Calculated properties

Formula	Space group	System	Functional	Remark	Result	lab value
CsAgSe	Cmcm	-	PBEsol0	-	theoretical Eg (direct) 3.412 eV	-
Mo3Pt5	Pbam, orthorhombic	-	PBEsol	without LO-TO splitting	maximum zone-center phonon frequency (no LO-TO splitting) 230 cm-1	-
Ti3CoPt2Si3	P3m1, trigonal	(0001) plane strained biaxially by -1%	r2SCAN	-	theoretical band gap 0.00 eV	-
orthorhombic calcium zirconium trioxide	-	(010) plane strained biaxially by +1.6%	PBEsol	-	V/N 13.0 Å3/atom	unstrained CaZrO3 (Pnma): volume 12.87 Å³/atom (diffraction)
ordered CuCNSe0.5S0.5	Pm, monoclinic	-	r2SCAN	-	harmonic average of the effective mass of holes over crystal directions 0.584 m_e	-
KAuCdS2	P2/c, monoclinic	under uniaxial strain of +0.5% in the [100] direction	r2SCAN	-	V/N 26.2 Å3/atom	-
Hg3GeO4	P1, triclinic	-	r2SCAN+D3(BJ)	-	ΔEf -0.87 eV atom⁻¹	-
NbPtAg3Pd	P1, triclinic	-	PBEsol	-	theoretical band gap 0.00 eV	-
ordered Y2Te0.75Se0.25	Amm2, orthorhombic	-	HSE06	-	theoretical band gap 0.00 eV	-
ordered VSe1.5Te0.5	R3m, rhombohedral	-	rVV10	-	density ρ 5.810 g cm⁻³; mean nearest-neighbour distance 2.562 Å; lattice parameter along the a axis 3.451 Å; c 38.78 Å; mean bond length between the V site and its 6 nearest neighbours 2.582 Å	-
Na3Ba3Sb2Bi	P-62m, hexagonal	-	GLLB-SC	-	harmonic average of the effective mass of holes over crystal directions 0.303 m_e	-
Li4Zn3	P6/mmm, hexagonal	-	WC	-	bulk elastic modulus 46 GPa	-
ordered Ba2NBr0.5I0.5	R-3m, rhombohedral	-	MACE-MPA-0 (machine-learned potential)	-	second-order elastic constant C44 18.41 GPa; Poisson's ratio (Voigt–Reuss–Hill average) 0.321; isotropic aggregate VP 3.299 km/s; speed of sound (shear waves, polycrystal) 1.695 km/s; elastic-constant Debye temperature TD 179.6 K	-
ordered CdS0.5Se0.25Te0.25	P3m1, trigonal	under uniaxial strain of -2% in the [0001] direction	MACE-MPA-0 (machine-learned potential)	without LO-TO splitting	maximum zone-center phonon frequency (no LO-TO splitting) 265 cm-1	-
Al2Si2P3Br3	-	sheet	HSE06	-	theoretical Eg (direct) 3.382 eV	-
Ru7Mn3	P3m1	-	PET-OMat-S (machine-learned potential)	-	ΔEf 0.03 eV atom⁻¹	-
Mg2Pt10As3P	C2	-	HSE06	doubtful: it relaxed to a cell whose proportions differ from the given one's by over 8%	D(E) averaged from about 0.4 eV below to about 0.4 eV above EF 0.363 states/eV per atom	-
TaMnPd2	I4/mmm, tetragonal	-	WC	not the ground state	net spin moment 0.66 μB/atom	-
BaTaNO2	P4/mmm	-	PBEsol	-	theoretical Eg (direct) 0.216 eV	-
CuGa2Te4	I-42m	started as I-42m	r2SCAN+SOC	-	ΔEf -0.31 eV atom⁻¹	-
NaNdO2	R-3m, rhombohedral	-	PBEsol+SOC	-	D(E) averaged from about 0.2 eV below to about 0.2 eV above EF 1.127 states/eV per atom; highest spin magnetic moment among all atomic sites 2.798 Bohr magnetons; maximum absolute local orbital moment 1.676 Bohr magnetons	-
Ni5Ag3	Fmmm, orthorhombic	under uniaxial strain of -2.4% in the [100] direction	PBEsol	-	net spin moment 0.25 μB/atom	-
CsRb2AsO4	I-42m, tetragonal	-	r2SCAN	-	theoretical band gap 3.93 eV	-
Mg3Zn3Se5Te	P3m1, trigonal	-	HSE06	-	theoretical Eg (direct) 1.864 eV; median photon energy hν for optical transitions 6.486 eV	-